Simulation summary

cubic In2Sn [Fm-3m, No. 225] by optB86b-vdW (remark: without LO-TO splitting) → highest Γ-point phonon frequency 103 1/cm
rhombohedral BiSbSe2Te [R3m, No. 160] by LDA (remark: without LO-TO splitting) → highest Γ-point phonon frequency 183 1/cm; vs measured: highest zone-centre phonon 186.6 cm⁻¹ (5 K, polarised Raman scattering)
monoclinic SnCdO2 [Pm, No. 6], under 16 GPa by r²SCAN+D3(BJ) → cell volume per atom 13.0 Å^3/atom
ScInGa2O6 [P-3m1] by r2SCAN → formation enthalpy -2.47 eV atom⁻¹
anatase hafnium dioxide by PBEsol → density ρ 8.476 g/cm3, c-axis length 10.49 angstrom; vs measured: HfO2 (phase not stated): density 10.108 g/cm³ (X-ray diffraction)
cubic perovskite barium titanium oxide by rigid-ion Morse (force field) → Hill shear modulus 87.76 GPa, Young's modulus (Voigt–Reuss–Hill average) 223.2 GPa, elastic stiffness constant C11 227.5 GPa, elastic stiffness constant C12 130.5 GPa, elastic stiffness constant C44 130.5 GPa, Voigt-Reuss-Hill Poisson ratio ν_VRH 0.272; vs measured: Young's modulus 120 GPa (cubic, ceramic, above Tc), C11 214 GPa (cubic), C12 140 GPa (cubic), C44 119 GPa (cubic); BaTiO3 (P4mm): shear modulus 37 GPa (298 K), Poisson's ratio 0.3 (ceramic, approximate value)
CoPd3B2 [Fmm2] by MACE-MPA-0 (machine-learned potential) → lowest optical-branch frequency at the BZ center (negative for an imaginary mode) -145.5 1/cm
rhombohedral Ni3SO6 [R3, No. 146] by HSEsol (remark: not the ground state) → maximum atom-resolved spin moment 1.692 Bohr magnetons
monoclinic InGa3N2As2 [Pm, No. 6], -0.5% strain applied along the [010] axis by PBE → distance from indium to the furthest atom in its first coordination sphere 2.665 angstrom, strain averaged over the two transverse directions 0.134 %
monoclinic Pb3Ti2SnO9 [Cm, No. 8] by WC (remark: doubtful: it includes the strain energy of another functional's geometry) → formation enthalpy -2.03 eV atom⁻¹
tetragonal bilayer strontium ruthenate by AM05+U → theoretical Eg 0.00 eV
tetragonal dihafnium nitride [P42/mnm, No. 136] by PBE → mean density of states in a window of roughly ±0.2 eV centred on EF 0.408 states/eV per atom